Computed values

Q: What does PBEsol give for TiWCu (P4/nmm) (+3.6% biaxial strain in the (110) plane)?
A: The phonon-limited resistivity at 300 K is 17.3 μΩ cm.

Task: estimate the HSE06 result for ordered IrIn0.5Ga0.5 (No. 123).
Answer: formation energy -0.41 eV per atom

Q: What does HSE06 give for δ-NW (No. 187) (+2% biaxial (10-10) strain at constant perpendicular cell length) (remark: without LO-TO splitting)?
A: The highest zone-center phonon is 450 cm⁻¹.

Task: estimate the HSE06 result for Ga4P3N (P63mc).
Answer: calculated band gap 1.30 eV

Q: What does HSE06 give for CdCuInMgSe4 (No. 8) (remark: doubtful)?
A: The hole mass (harmonic mean over directions) is 0.448 m_e.

Task: estimate the r2SCAN result for BeO (P42/mnm) (+3% uniaxial strain along [100]).
Answer: energy relative to the unstrained cell 5.700 meV/atom and uniaxial stress, positive in tension 8.667 GPa

Task: estimate the r2SCAN result for CdO6Sn2Zn (No. 146).
Answer: volume 12.2 Å³ per atom

Task: estimate the rev-vdW-DF2 result for AlZnZr2 (No. 139).
Answer: density of states within about 0.2 eV of the Fermi level 0.775 states/eV per atom and mean Fermi velocity 3.882 10⁵ m/s

Q: What does HSE06 give for LaSi3Ti (No. 194) (remark: doubtful: it includes the strain energy of another functional's geometry)?
A: The formation energy is -0.74 eV per atom.

Q: What does rVV10 give for montroydite (HgO) (No. 62) (-2% (001) biaxial strain)?
A: The volume is 16.8 Å³ per atom.
Measurements on unstrained HgO (Pnma) find a volume of 16.07 Å³/atom (diffraction).

Task: estimate the r2SCAN result for GeMnRhTi (No. 216) (-0.8% (001) biaxial strain).
Answer: lowest optical phonon at the zone centre (negative if imaginary) 216.8 cm⁻¹

Q: What does PET-OMat-S+D3(BJ) (machine-learned potential) give for AlGaTe3 (No. 36)?
A: The lowest optical phonon at the zone centre (negative if imaginary) is 36.33 cm⁻¹.

Task: estimate the r2SCAN result for K6Hg3O (C2/m) (at 3 GPa).
Answer: longest distance from Hg to its first shell of neighbours 2.798 Å and change in volume -21.09 %

Task: estimate the GAM result for CO3Sr (No. 160).
Answer: volume 13.6 Å³ per atom
As measured, CO3Sr (Pnma) has a volume of 12.84 Å³/atom (diffraction).

Task: estimate the GW (G0W0 from r²SCAN) result for AsBrCl5MgRb (No. 1).
Answer: calculated band gap 5.55 eV

Task: estimate the PBEsol result for Hf3VN4 (P-6m2).
Answer: lowest optical phonon at the zone centre (negative if imaginary) 83.31 cm⁻¹, resistivity from phonons at 300 K (in the basal plane) 112.0 μΩ cm, resistivity from phonons at 300 K (along c) 36.71 μΩ cm, electron-phonon coupling constant λ 0.828 and electrons' mean free path at 300 K 2.302 nm

Task: estimate the HISS+SOC result for Li2BiSbTe4 (P2/m).
Answer: calculated band gap 0.71 eV

Q: What does PBEsol give for Al3Ru2 (No. 139) (-4.5% biaxial (110) strain at constant perpendicular cell length) (remark: without LO-TO splitting)?
A: The highest zone-center phonon is 476 cm⁻¹.

Task: estimate the HSE06 result for Hg3MgS3Te (No. 31).
Answer: volume 27.3 Å³ per atom

Q: What does HSE06+D3(BJ) give for Pt2S2SeTe (Pm)?
A: The volume is 18.7 Å³ per atom.

Task: estimate the MACE-MPA-0 (machine-learned potential) result for MoN2Ti3 (No. 74).
Answer: shear modulus (Hill average) 79.32 GPa, Young's modulus (Hill average) 213.7 GPa, Poisson's ratio (Hill average) 0.347, longitudinal speed of sound in a polycrystal 7.479 km/s, transverse speed of sound in a polycrystal 3.623 km/s and elastic Debye temperature 525.8 K

Q: What does rev-vdW-DF2 give for CGe2Sn3 (No. 119)?
A: The formation energy is 0.53 eV per atom.

Q: What does MACE-MPA-0 (machine-learned potential) give for In3Ti (No. 139)?
A: The shear modulus (Hill average) is 31.23 GPa, the Young's modulus (Hill average) is 82.24 GPa, the elastic constant C11 is 109.3 GPa, the elastic constant C12 is 75.72 GPa, the elastic constant C13 is 42.92 GPa and the elastic constant C33 is 131.3 GPa.

Task: estimate the PBE0 result for Mg3Sb2 (P-3m1) (+1.5% uniaxial strain along [0001], other dimensions held).
Answer: calculated band gap 1.24 eV
Measurements on unstrained Mg3Sb2 (α, P-3m1) find a band gap of 0.82 eV (298 K).

Q: What does r2SCAN give for Cu2ZnGeS3Te (Cm) (+3% shear strain between [001] and [010])?
A: The lowest optical phonon at the zone centre (negative if imaginary) is 71.32 cm⁻¹.

Q: What does PBEsol+SOC give for CCaMnO6Si (No. 146)?
A: The magnetic moment is 0.50 μB per atom.

Q: What does PBEsol give for AlRbSi (No. 187)?
A: The elastic Debye temperature is 312.5 K.

Q: What does LDA give for Ga2SSe2 (Imm2) (+1% biaxial strain in the (001) plane)?
A: The energy relative to the unstrained cell is 1.040 meV/atom and the mean in-plane stress, positive in tension is 0.787 GPa.

Q: What does MACE-MPA-0 (machine-learned potential) give for Mg2SnO4 (Pbam)?
A: The formation energy is -2.39 eV per atom.

Q: What does SevenNet-l3i5 (machine-learned potential) give for BaPdAlSi2 (I4mm)?
A: The bulk modulus is 80 GPa.

Q: What does SevenNet-0+D3(BJ) (machine-learned potential) give for O5SeTi3 (No. 157) (remark: doubtful: the cell is unstable against strain in DFT)?
A: The shear modulus (Hill average) is 17.27 GPa, the Young's modulus (Hill average) is 44.40 GPa, the elastic constant C11 is 179.6 GPa, the elastic constant C12 is 61.14 GPa, the elastic constant C13 is 8.16 GPa and the elastic constant C33 is 10.66 GPa.

Q: What does SevenNet-l3i5 (machine-learned potential) give for Mg3MoRh6W2 (No. 65) (remark: doubtful: it relaxed to a cell whose proportions differ from the given one's by over 8%)?
A: The volume is 15.4 Å³ per atom.